First-principles data

DFT-r2SCAN gives orthorhombic CuRb3Si4 (space group Ama2, no. 40) a volume of 31.7 Å³/atom. DFT-r2SCAN predicts that La2Pt2In (space group P4/mbm) has a volume of 24.8 Å³/atom. r2SCAN+rVV10 predicts that triclinic Ta2TlCsSe6 (space group P1, no. 1) has a volume of 28.6 Å³/atom. DFT-r2SCAN predicts that SmN (space group Fm-3m) has a volume of 16.2 Å³/atom. In the lab, it shows a volume of 16.08 Å³/atom (diffraction).